MgZnO2 (Pmc21) / DFT-LDA / calculated max. energy gap near EF 2.153 eV / calculated electronic gap between occupied and empty levels 2.153 eV; vs observed: MgZnO2 (alloy, P63mc): band gap 4.5 eV (film)
tetragonal silver thallium aluminum sulfide (Ag2TlAlS4) (I-4) / DD-RSH-CAM (remark: doubtful) / calculated max. energy gap near EF 1.708 eV
Pb2CdO2I2, 2D sheet / HSE / calculated max. energy gap near EF 3.464 eV / calculated electronic gap between occupied and empty levels 3.464 eV
stannite-type Cu2CdSnTe4 / HSE (remark: doubtful) / calculated max. energy gap near EF 0.771 eV
orthorhombic cesium manganese selenide (Cs2MnSe2) (Ibam) / HSE (remark: not the ground state) / calculated max. energy gap near EF 2.708 eV / calculated electronic gap between occupied and empty levels 2.708 eV / maximum local spin moment 4.535 μB
Cu3N (Pm-3m), Pd substituting for Cu, 1 in 24 / HSE / calculated max. energy gap near EF 0.616 eV / calculated electronic gap between occupied and empty levels 0.000 eV; vs observed: undoped Cu3N (anti-ReO3, Pm-3m): optical gap 1.92 eV (UV-vis absorption)
eulytite (Bi4Si3O12), Rh substitutional on Si (RhSi), substitution level 1/6 / revM11 (remark: doubtful) / calculated max. energy gap near EF 7.959 eV; vs observed: undoped Bi4Si3O12 (I-43d): optical gap 4.35 eV (single crystal, transmission cut-off wavelength)
monoclinic calcium vanadium oxide (CaV2O6) (C2/m), Cr substitutional on vanadium (Cr_{V}), dopant: Cr, 8.33% / r²SCAN / calculated max. energy gap near EF 1.373 eV / calculated electronic gap between occupied and empty levels 1.298 eV
Ba2Se3S (P1), N substituting for S, 25% N / optPBE-vdW / calculated max. energy gap near EF 0.482 eV / calculated electronic gap between occupied and empty levels 0.482 eV
tetragonal lithium vanadium nitride (LiVN2) (I-42d), Hg substitutional on Li (Hg_{Li}), substitution level 1/8 / WC / calculated max. energy gap near EF 1.175 eV / calculated electronic gap between occupied and empty levels 0.000 eV
orthorhombic MgCdSeTe (I2_12_12_1), Al substitutional on Mg (AlMg), dopant: Al, 10% / SOGGA / calculated max. energy gap near EF 1.079 eV / calculated electronic gap between occupied and empty levels 0.000 eV
rhombohedral calcium lutetium oxide (Ca3Lu4O9) (R3), neutral interstitial Lu (Lu_{i}), cell size N_atoms = 32 / HSE (remark: doubtful: the moment doesn't fit the electron count, so bands are partly filled on this k-mesh) / calculated max. energy gap near EF 3.859 eV / calculated electronic gap between occupied and empty levels 0.000 eV / total magnetization of the cell 1.5 μB / maximum local spin moment 0.150 μB
orthorhombic ordered GaSe0.75S0.25 (Pmn2_1) / HSE06+D3(BJ) / calculated max. energy gap near EF 1.944 eV / calculated electronic gap between occupied and empty levels 1.944 eV
In4P2AsSb (P3m1), Ga substituting for In (next to 3 P and 1 Sb), 1 in 16 / r2SCAN0 (remark: doubtful: the k-mesh, or the interpolation on it, may be too coarse) / calculated max. energy gap near EF 0.939 eV / calculated electronic gap between occupied and empty levels 0.939 eV
hexagonal tungsten selenide (WSe2) (P-6m2) / HISS / calculated max. energy gap near EF 1.641 eV / calculated electronic gap between occupied and empty levels 1.641 eV; vs observed: WSe2 (P-6m2): optical gap 1.65 eV (film, 1 layer, A exciton absorption peak)
rhombohedral cadmium zinc telluride (Cd5ZnTe6) (R3), Se substitutional on Te (SeTe) (site 3 of 4), substitution level 1/12 / B3LYP (remark: doubtful) / calculated max. energy gap near EF 1.841 eV
Al7P2As5 (I-4m2), neutral P interstitial, 70-atom cell / MGGAC / calculated max. energy gap near EF 0.998 eV / calculated electronic gap between occupied and empty levels 0.998 eV
chalcopyrite CuBSe2 (I-42d), In substituting for Cu, 1 in 10 / HSE / calculated max. energy gap near EF 1.254 eV / calculated electronic gap between occupied and empty levels 0.840 eV
orthorhombic cesium telluride (Cs2Te3) (Immm), neutral interstitial Cs (Cs_{i}), cell size N_atoms = 35 / HSE / calculated max. energy gap near EF 0.983 eV / calculated electronic gap between occupied and empty levels 0.000 eV
monoclinic Cd2Zn3SSe4 (C2), neutral antisite Se on the S sublattice (SeS), cell size N_atoms = 40 / HSE / calculated max. energy gap near EF 2.035 eV / calculated electronic gap between occupied and empty levels 2.035 eV
stishovite (SiO2) (P42/mnm), neutral Si vacancy, 24-atom cell / B3LYP (remark: doubtful: the moment doesn't fit the electron count, so bands are partly filled on this k-mesh) / calculated max. energy gap near EF 6.498 eV / calculated electronic gap between occupied and empty levels 0.000 eV / total magnetization of the cell 3.75 μB / maximum local spin moment 0.516 μB; vs observed: undoped SiO2 (P42/mnm): optical gap 8.75 eV (single crystal, 290 K, optical absorption threshold)
monoclinic BaCrSeO6 (C2), neutral vacant O site (VO) (site 3 of 3), cell size N_atoms = 27 / TPSSh / calculated max. energy gap near EF 1.523 eV / calculated electronic gap between occupied and empty levels 1.523 eV / total magnetization of the cell 4 μB / maximum local spin moment 1.923 μB
orthorhombic In2Ga2PAs3 (Cmm2), Al substitutional on In (AlIn), substitution level 1/8 / B1WC / calculated max. energy gap near EF 0.994 eV / calculated electronic gap between occupied and empty levels 0.994 eV
trigonal magnesium cadmium zinc sulfide (Mg3CdZn4S8) (P3m1), neutral antisite Cd on the Zn sublattice (CdZn) (site 4 of 4), cell size N_atoms = 64 / HSE / calculated max. energy gap near EF 2.894 eV / calculated electronic gap between occupied and empty levels 2.894 eV